Simulation summary

At the MS2 level, Nb₂ScKO₆ (P4/mmm, #123) (remark: doubtful: it includes the strain energy of another functional's geometry) shows an energy of formation of -2.5 eV per atom.

According to PBEsol+D3(BJ), Laves phase Bi₂Rb (remark: doubtful: it includes the strain energy of another functional's geometry) has an energy of formation of -0.3 eV per atom.

At the r2SCAN level, HfTiO4 (P-4m2) (remark: doubtful: it includes the strain energy of another functional's geometry) shows an energy of formation of -3.4 eV per atom. In the lab, HfTiO4 (orthorhombic alpha-PbO2 type, disordered, Pbcn) shows a formation enthalpy of -2034 kJ/mol (powder, 298 K, oxide-melt solution calorimetry with tabulated oxide enthalpies).

According to r2SCAN, TiSiC₂ (P3m1, #156) (remark: doubtful: it includes the strain energy of another functional's geometry) has an energy of formation of -0.3 eV per atom.

At the SevenNet-l3i5 (machine-learned potential) level, SnGe₃S₄ (Pm, #6) (remark: doubtful: it includes the strain energy of another functional's geometry) shows an energy of formation of -0.3 eV per atom.

According to r2SCAN, GaScGeO (R3̄m, #166) has an energy of formation of -1.4 eV per atom.

According to PET-OMat-S (machine-learned potential), Tl₂ClBr (R3̄m, #166) has an energy of formation of -1.1 eV per atom.

According to r2SCAN, InGaS3 (P63/mmc) has an energy of formation of -0.6 eV per atom.

At the MACE-MPA-0 (machine-learned potential) level, NiCuErSi₂ (I4̄m2, #119) shows an energy of formation of -0.7 eV per atom.

According to MACE-MPA-0 (machine-learned potential), GaIn₄N₅ (R3̄m, #166) has an energy of formation of 0.2 eV per atom.

According to PET-OMat-S (machine-learned potential), PdIrGe₂ (P2₁, #4) has an energy of formation of -0.3 eV per atom.

At the vdW-DF-cx level, Ru₃YSi₂ (P6/mmm, #191) shows an energy of formation of -0.6 eV per atom.